Computed values

Formula	Space group	Case	Theory	Remark	Result	experimental value
PdCo$_3$GeSi$_3$	R3	ε_[0001] = -3.6%, uniaxial	PBE	-	unit-cell edge length a 6.523 Å; cell parameter along the c axis 7.797 Å; theoretical density 7.630 g/cc; mean NN distance 2.352 Å; d$_{min}$(Si–first shell) 2.332 Å; distance from Si to its farthest first-shell neighbor 2.977 Å	-
Zn$_3$Pt$_3$Sb$_2$	Pmm2	at 2 gigapascals	PBEsol	-	unit-cell edge length a 4.811 Å; cell length b 6.100 Å; cell parameter along the c axis 4.539 Å; theoretical density 12.78 g/cc; mean NN distance 2.625 Å; d$_{min}$(Zn–first shell) 2.565 Å	-
Mn2NiCuSb2	R3m	-	PBEsol	-	unit-cell edge length a 4.177 Å; cell parameter along the c axis 20.48 Å; theoretical density 7.655 g/cc; mean NN distance 2.529 Å; d$_{min}$(Sb–first shell) 2.521 Å; distance from Sb to its farthest first-shell neighbor 2.951 Å	-
AlInCu$_2$S$_4$	I$\bar{4}$	(001) in-plane biaxial strain of +2%	PBE	-	unit-cell edge length a 5.563 Å; cell parameter along the c axis 10.62 Å; theoretical density 4.011 g/cc; mean NN distance 2.337 Å; d$_{min}$(Cu–first shell) 2.333 Å; distance from Cu to its farthest first-shell neighbor 2.362 Å	-
NiK$_2$O$_2$	I4/mmm	-	PBEsol	-	unit-cell edge length a 3.918 Å; cell parameter along the c axis 12.63 Å; theoretical density 2.892 g/cc; mean NN distance 2.093 Å; d$_{min}$(K–first shell) 2.706 Å; distance from K to its farthest first-shell neighbor 2.781 Å	a = 3.953, c = 12.838 Å (diffraction)
Ni	-	(111) in-plane biaxial strain of -0.5%	PBEsol	-	unit-cell edge length a 3.453 Å; theoretical density 9.468 g/cc; mean NN distance 2.435 Å; d$_{min}$(Ni–first shell) 2.435 Å; distance from Ni to its farthest first-shell neighbor 2.448 Å; ε$_⊥$ (normal to the (111) plane) 0.297 %	unstrained Ni (cubic, Fm-3m): a = 3.52 Å (300 K); unstrained Ni (fcc, Fm-3m): density 8.9 g/cm³ (298 K)
AlCu	R-3m	-1.2% uniaxial strain along [0001]	PBEsol	-	unit-cell edge length a 2.760 Å; cell parameter along the c axis 12.07 Å; theoretical density 5.667 g/cc; mean NN distance 2.566 Å; d$_{min}$(Al–first shell) 2.566 Å; distance from Al to its farthest first-shell neighbor 2.760 Å	unstrained AlCu (body-centered orthorhombic): density 5.13 g/cm³
RbAsF$_6$	R$\bar{3}$	-	PBE	doubtful	unit-cell edge length a 5.667 Å; cell parameter along the c axis 15.55 Å; average of the 6 shortest interatomic distances from the Rb site 2.973 Å	-
GaCuO$_2$	Cmc2$_1$	-	rev-vdW-DF2	-	unit-cell edge length a 3.201 Å; cell length b 5.859 Å; cell parameter along the c axis 9.995 Å; theoretical density 5.855 g/cc; mean NN distance 1.888 Å; d$_{min}$(Ga–first shell) 1.837 Å	GaCuO2 (R-3m): density 6.034 g/cm³ (X-ray)
Ga5AlAs6	Cm	-1.5% biaxial strain in the (001) plane	PBE	-	unit-cell edge length a 6.951 Å; cell length b 12.04 Å; cell parameter along the c axis 7.089 Å; theoretical density 4.887 g/cc; mean NN distance 2.468 Å; d$_{min}$(Al–first shell) 2.459 Å	-
In$_2$Zn$_3$S$_6$	P3m1	-	PBE+D3(BJ)	-	unit-cell edge length a 3.863 Å; cell parameter along the c axis 18.14 Å; theoretical density 4.380 g/cc; mean NN distance 2.374 Å	a = 3.87, c = 18.9 Å (X-ray diffraction); In2Zn3S6 (hexagonal): density 4.23 g/cm³
TaNb$_2$TiC$_4$	P2/m	ε_[100] = +4.5%, uniaxial	r2SCAN	-	unit-cell edge length a 5.684 Å; cell length b 3.118 Å; cell parameter along the c axis 5.416 Å; theoretical density 8.536 g/cc; mean NN distance 2.218 Å; d$_{min}$(Nb–first shell) 2.231 Å	-
SnGe$_7$	Cm	(001) in-plane biaxial strain of -1%	PBEsol	-	unit-cell edge length a 13.42 Å; cell length b 4.046 Å; cell parameter along the c axis 7.136 Å; theoretical density 5.450 g/cc; mean NN distance 2.461 Å; d$_{min}$(Sn–first shell) 2.578 Å	-
orthorhombic tridymite (SiO$_2$)	C222$_1$	-	PBEsol	-	unit-cell edge length a 5.001 Å; cell length b 8.877 Å; cell parameter along the c axis 8.316 Å; theoretical density 2.162 g/cc; mean NN distance 1.615 Å	a = 5.034, b = 8.755, c = 8.212 Å (diffraction, on the paper's own axes), density 2.26 g/cm³ (α-tridymite, natural mineral)
VOSe	Cmmm	-	PBEsol	-	unit-cell edge length a 6.418 Å; cell length b 8.917 Å; cell parameter along the c axis 2.922 Å; theoretical density 5.795 g/cc; mean NN distance 2.099 Å	-
LiPCrO$_4$	Pnma	-	PBE+U	-	unit-cell edge length a 10.25 Å; cell length b 6.342 Å; cell parameter along the c axis 4.776 Å	-
VTa$_3$S$_{10}$	P4mm	at 4 gigapascals	PBE	-	unit-cell edge length a 6.395 Å; cell parameter along the c axis 10.51 Å; theoretical density 3.535 g/cc; mean NN distance 2.241 Å; d$_{min}$(Ta–first shell) 2.197 Å; distance from Ta to its farthest first-shell neighbor 2.334 Å	-
SrSnHfZrO6	R3m	-0.5% biaxial strain in the (0001) plane	PBE	-	unit-cell edge length a 5.861 Å; cell parameter along the c axis 14.70 Å; theoretical density 6.516 g/cc; mean NN distance 2.126 Å; d$_{min}$(Hf–first shell) 2.002 Å; distance from Hf to its farthest first-shell neighbor 2.194 Å	-
TaMnAl10	P312	-	PBEsol	-	unit-cell edge length a 4.880 Å; cell parameter along the c axis 8.785 Å; theoretical density 4.635 g/cc; mean NN distance 2.698 Å	-
InScN$_2$	P4/mmm	ε_[001] = +2%, uniaxial	PBEsol	-	unit-cell edge length a 3.197 Å; cell parameter along the c axis 4.692 Å; theoretical density 6.502 g/cc; mean NN distance 2.261 Å; d$_{min}$(Sc–first shell) 2.261 Å; distance from Sc to its farthest first-shell neighbor 2.346 Å	-
KScSTe	Pmm2	-	r2SCAN	-	unit-cell edge length a 4.205 Å; cell length b 4.577 Å; cell parameter along the c axis 7.689 Å; theoretical density 2.734 g/cc; mean NN distance 2.713 Å	-
Pb$_2$SrBaO$_6$	P4/mmm	-	PBEsol	-	unit-cell edge length a 6.015 Å; cell parameter along the c axis 4.251 Å; theoretical density 7.939 g/cc; mean NN distance 2.299 Å	-
Mo3ReS8	P-6m2	-1.5% biaxial strain in the (0001) plane	PBE+D3(BJ)	-	unit-cell edge length a 3.101 Å; cell parameter along the c axis 24.23 Å; theoretical density 6.013 g/cc; mean NN distance 2.393 Å; d$_{min}$(Re–first shell) 2.400 Å; distance from Re to its farthest first-shell neighbor 2.400 Å	-
PdNiGe2	P21/m	+1.5% biaxial strain in the (010) plane	PBEsol	-	unit-cell edge length a 5.603 Å; cell length b 3.427 Å; cell parameter along the c axis 6.078 Å; theoretical density 8.831 g/cc; mean NN distance 2.393 Å; d$_{min}$(Ge–first shell) 2.332 Å	-